Computed values

KTl2AlF6 [Fm-3m] by HSE06 hybrid DFT -> lowest optical phonon at the zone centre (negative if imaginary) -43.06 cm⁻¹
LaPtSn3 [I4mm] by GGA-PBEsol -> lowest optical phonon at the zone centre (negative if imaginary) 49.69 cm⁻¹
Al4NAs2Sb [I-4] by GGA-PBEsol -> lowest optical phonon at the zone centre (negative if imaginary) 95.08 cm⁻¹
ZnSiAs2 [R3m] by DFT-LDA -> lowest optical phonon at the zone centre (negative if imaginary) 61.31 cm⁻¹
ordered AgZnAl0.5Ga0.5Te3 [P1], pressurized to 3 GPa by PET-MAD-S 1.6 (machine-learned potential) -> lowest optical phonon at the zone centre (negative if imaginary) 28.50 cm⁻¹
LaLuScCu3 [I4/mmm] by GGA-PBEsol -> lowest optical phonon at the zone centre (negative if imaginary) 30.26 cm⁻¹
ordered Hg0.25Zn0.75S0.625Se0.375 [P3m1] by PET-OMat-S (machine-learned potential) -> lowest optical phonon at the zone centre (negative if imaginary) 18.89 cm⁻¹
Cu3Au-type NbIr3 by PET-OMAD-S (machine-learned potential) -> lowest optical phonon at the zone centre (negative if imaginary) 136.5 cm⁻¹
RuRhPt4Al6 [I4/mmm] by HSE06 hybrid DFT -> lowest optical phonon at the zone centre (negative if imaginary) 53.80 cm⁻¹
ordered Cd0.5Zn0.5Te [Pmm2], (001)-plane biaxial strain: +2%, cell clamped out of plane by r2SCAN meta-GGA -> lowest optical phonon at the zone centre (negative if imaginary) 29.54 cm⁻¹
Nb4Mo [I4/m], under biaxial strain of +1% in the (001) plane by r2SCAN meta-GGA -> lowest optical phonon at the zone centre (negative if imaginary) 161.2 cm⁻¹
LaPtGe3 [I4mm], uniaxial ε_[001] = +3%, ε⊥ = 0 by GGA-PBEsol -> lowest optical phonon at the zone centre (negative if imaginary) 73.19 cm⁻¹
Bi3S3O2 [I4/mmm], (001)-plane biaxial strain: +2.4%, cell clamped out of plane by PET-OMat-S+D3(BJ) (machine-learned potential) -> lowest optical phonon at the zone centre (negative if imaginary) -41.90 cm⁻¹
Ba2SrPbPt2O6 [Cm], under biaxial strain of +0.8% in the (010) plane by SevenNet-l3i5 (machine-learned potential) -> lowest optical phonon at the zone centre (negative if imaginary) -39.57 cm⁻¹
PtPdAl2 [Fm-3m] by GGA-PBEsol -> lowest optical phonon at the zone centre (negative if imaginary) 104.5 cm⁻¹, electrons' mean free path at 300 K 11.25 nm
TiNbO4 [I-4m2] by r2SCAN meta-GGA -> lowest optical phonon at the zone centre (negative if imaginary) 89.84 cm⁻¹
MgPd3Ag2 [P-3m1] by HSE06 hybrid DFT -> lowest optical phonon at the zone centre (negative if imaginary) 85.76 cm⁻¹
Sc3Pt2Al [Immm], under biaxial strain of -2% in the (001) plane by GGA-PBEsol -> lowest optical phonon at the zone centre (negative if imaginary) 61.34 cm⁻¹
chalcostibite CuSbS2 [Pnma], +1.5% strain applied along the [100] axis by GGA-PBEsol -> lowest optical phonon at the zone centre (negative if imaginary) 32.11 cm⁻¹, mean lattice thermal conductivity at 300 K 3.120 W/(m K), mean lattice thermal conductivity at 300 K with a single isotope of each element 3.131 W/(m K) [experimental value: unstrained CuSbS2 (Pnma): thermal conductivity = 1.5 W/(m K) (300 K)]
Pb3MgSnTe5 [R3m] by GGA-PBEsol -> lowest optical phonon at the zone centre (negative if imaginary) 33.50 cm⁻¹
ordered Cd0.6Hg0.4S0.8Te0.2 [Imm2], pressurized to 2 GPa by PET-MAD-S 1.6 (machine-learned potential) -> lowest optical phonon at the zone centre (negative if imaginary) 19.55 cm⁻¹
NaF3 [R-3m] by GGA-PBEsol (remark: doubtful: two programs disagree under PBEsol) -> lowest optical phonon at the zone centre (negative if imaginary) 56.62 cm⁻¹
BiInS3 [P2_1/m], under biaxial strain of +0.8% in the (010) plane by GGA-PBEsol -> lowest optical phonon at the zone centre (negative if imaginary) 40.71 cm⁻¹, mean electronic relative permittivity 10.10, long-wavelength refractive index (mean over directions) 3.178
CaN2Cl2 [C2/m], under biaxial strain of +0.8% in the (001) plane by MACE-MPA-0+D3(BJ) (machine-learned potential) -> lowest optical phonon at the zone centre (negative if imaginary) 47.69 cm⁻¹